First-principles data

Calculations on Na2WSe4 (sodium tungsten selenide) [Pnma, orthorhombic] with r2SCAN+rVV10 yield a min ω_opt(Γ) of 8 cm-1 and a frequency of the highest optical mode at the Γ point (LO–TO splitting included) of 326 cm-1.
With r2SCAN+rVV10 with independent particles and HSE06's gap, where absorption reaches 1 per μm, we obtain for LiInP2Se6 [P-31c] (remark: by direct transitions alone, 0.66 eV above the indirect gap) an absorption onset (α = 1 μm⁻¹) of 2.59 eV.
In experiments on TlInSe2 (I4/mcm), the refractive index is 3.26 (at 1150 nm, along c, Sellmeier fit to earlier ellipsometry data). Calculations on tetragonal TlInSe2 [I4/mcm] with r2SCAN, of the electrons alone yield a Δn of 0.151 and a refr. index of 2.905.
Calculations on Li4ZnSeS2 [I-4m2] with r2SCAN yield an average volume per atom of 17.2 Å^3/atom.
Calculations on Na8Ge7O18 [R-3, rhombohedral] with a learned potential, harmonic, on a structure that the potential relaxed and DFT didn't yield a lowest zone-center optical phonon frequency (MLIP, imaginary shown as negative) of 52 cm-1, an ω_max(Γ) (MLIP, no LO-TO splitting) of 947 cm-1, a MLIP-predicted frequency of the softest cell-doubling mode (negative for an unstable mode) of -117 cm-1, a most negative phonon frequency (MLIP, 0 if no imaginary modes) of -117 cm-1 and a maximum phonon frequency (machine-learning potential) of 989 cm-1.
Calculations on ε-Au3In with r2SCAN yield a ΔH_f of -0.14 eV atom⁻¹.
With r2SCAN, we obtain for V3Fe3C (vanadium iron carbide) [Fd-3m, cubic] an rms Fermi velocity of 1.70 10⁵ m/s and a squared plasma energy (ħω_p)² of the majority spin channel less that of the minority channel of 0.1 eV².
Calculations on AgNbMoO6 (silver niobium molybdenum oxide) [P2_1, monoclinic] with HSE06 yield a computed lowest direct bandgap of 3.59 eV.